| formula | space group | functional | volume [Å^3/atom] | measured |
|---|---|---|---|---|
| HfPtAl | #189 | PBEsol | 17.2 | - |
| geikielite (MgTiO₃) | #148 | HSE06 | 10.2 | volume = 10.26 Å³/atom (diffraction) |
| LaYSeS | #160 | PBEsol | 23.7 | - |
| CoPtCu₃ | #8 | PBEsol | 12.2 | - |